Simulation summary

According to DFT-HSE06, TlFeI₃ (No. 62) has an ε_inf of 5.63, an index of refraction of 2.37, an optical birefringence of 0.037, a reflectance R (hν < E_g) of 0.166 and an electronic polarizability of 24.4 Å³ per formula unit. At the DFT-HSE06 level, Er₂Cu(SO₄)₂(TeO₃)₂ (No. 2) shows an ε_inf of 3.32, an index of refraction of 1.82, an optical birefringence of 0.117, a reflectance R (hν < E_g) of 0.085 and an electronic polarizability of 28.6 Å³ per formula unit. According to DFT-HSE06, Ba4ZnTiTa2O12 (P4/mmm) has an ε_inf of 4.61, an index of refraction of 2.15, an optical birefringence of 0.000, a reflectance R (hν < E_g) of 0.133 and an electronic polarizability of 35.0 Å³ per formula unit. When KH (Fm-3m) is measured, the refractive index is 1.453 (cubic, at 589 nm). According to DFT-HSE06, KH (Fm-3m) has an ε_inf of 2.56, an index of refraction of 1.60, an optical birefringence of 0.000, a reflectance R (hν < E_g) of 0.053 and an electronic polarizability of 3.71 Å³ per formula unit. At the DFT-HSE06 level, delafossite LuAgO₂ (No. 166) shows an ε_inf of 4.35, an index of refraction of 2.09, an optical birefringence of 0.056, a reflectance R (hν < E_g) of 0.124 and an electronic polarizability of 7.86 Å³ per formula unit. At the DFT-HSE06 level, NiCO₄ (No. 4) shows an ε_inf of 2.99, an index of refraction of 1.73, an optical birefringence of 0.145, a reflectance R (hν < E_g) of 0.071 and an electronic polarizability of 5.98 Å³ per formula unit. At the DFT-HSE06 level, SrTiSiO₅ (No. 15) shows an ε_inf of 3.83, an index of refraction of 1.96, an optical birefringence of 0.199, a reflectance R (hν < E_g) of 0.105 and an electronic polarizability of 11.3 Å³ per formula unit. At the DFT-HSE06 level, ZnGa₂Se₂S₂ (No. 5) shows an ε_inf of 5.84, an index of refraction of 2.42, an optical birefringence of 0.014, a reflectance R (hν < E_g) of 0.172 and an electronic polarizability of 23.3 Å³ per formula unit. According to DFT-r2SCAN, Y2Se2S (Cmcm) has an ε_inf of 7.33, a vibrational part of the static dielectric constant of 10.8, an index of refraction of 2.71, an optical birefringence of 0.078, a reflectance R (hν < E_g) of 0.212 and an electronic polarizability of 20.0 Å³ per formula unit. According to DFT-HSE06, Cs4K2CuSi2O8 (P42/mnm) has an ε_inf of 2.76, an index of refraction of 1.66, an optical birefringence of 0.019, a reflectance R (hν < E_g) of 0.062 and an electronic polarizability of 29.5 Å³ per formula unit. At the r2SCAN and r2SCAN+rVV10 level, TlNb₂PS₁₀ (No. 7) shows an ε_inf of 6.27, a vibrational part of the static dielectric constant of 4.42, an index of refraction of 2.50, an optical birefringence of 0.359, a reflectance R (hν < E_g) of 0.184 and an electronic polarizability of 48.6 Å³ per formula unit. At the r2SCAN and r2SCAN+rVV10 level, ZrCl₄ (No. 13) shows an ε_inf of 3.27, a vibrational part of the static dielectric constant of 2.66, an index of refraction of 1.81, an optical birefringence of 0.116, a reflectance R (hν < E_g) of 0.083 and an electronic polarizability of 14.0 Å³ per formula unit. According to DFT-HSE06, CdAlSbTe (No. 160) has an ε_inf of 8.62, an index of refraction of 2.94, an optical birefringence of 0.043, a reflectance R (hν < E_g) of 0.242 and an electronic polarizability of 21.6 Å³ per formula unit. Measurements on CsHg(NO3)Cl2 (P63/mmc) find a size of the birefringence of 0.145 (at 546 nm). According to DFT-HSE06, CsHg(NO₃)Cl₂ (No. 194) has an ε_inf of 2.66, an index of refraction of 1.63, an optical birefringence of 0.050, a reflectance R (hν < E_g) of 0.058 and an electronic polarizability of 14.9 Å³ per formula unit. In experiments on PbTiO3 (P4mm), the electronic permittivity is 6.25. In experiments on PbTiO3 (tetragonal, P4mm), the refractive index is 2.75 (at 589 nm). According to DFT-r2SCAN, cubic PbTiO3 (Pm-3m) (remark: has imaginary modes) has an ε_inf of 7.59, an index of refraction of 2.75, an optical birefringence of 0.000, a reflectance R (hν < E_g) of 0.218, an electronic polarizability of 9.99 Å³ per formula unit and a highest polar longitudinal optical phonon frequency of 672 cm-1. According to r2SCAN+U and HSE06, Ca3Fe2W2O12 (Pm) (remark: has imaginary modes) has an ε_inf of 4.91, an index of refraction of 2.22, an optical birefringence of 0.008, a reflectance R (hν < E_g) of 0.143, an electronic polarizability of 30.7 Å³ per formula unit and a highest polar longitudinal optical phonon frequency of 897 cm-1.